Computed values

Within mBJ, Li2LaAlO4 [No. 121] (remark: doubtful) is found to have a hole mass (harmonic mean over directions) of 3.140 m_e.

Ti2TaWN2 [No. 99] was studied in GGA-PBEsol, where its volume equals 12.0 Å³ per atom.

Within r²SCAN, Sn [Cmcm] (remark: without LO-TO splitting) is found to have a highest zone-center phonon frequency of 205 cm⁻¹. Experimentally, Sn (beta-Sn, body-centred tetragonal, I41/amd) has a highest zone-centre phonon of 125.1 cm⁻¹ (300 K, Raman scattering).

TiZrO4 [No. 26] was studied in WC (remark: doubtful: it includes the strain energy of another functional's geometry), where its formation energy equals -3.19 eV per atom. Experiment gives TiZrO4 (alloy, Pbcn) a formation enthalpy of -2024 kJ/mol (298.15 K, oxide-melt solution calorimetry).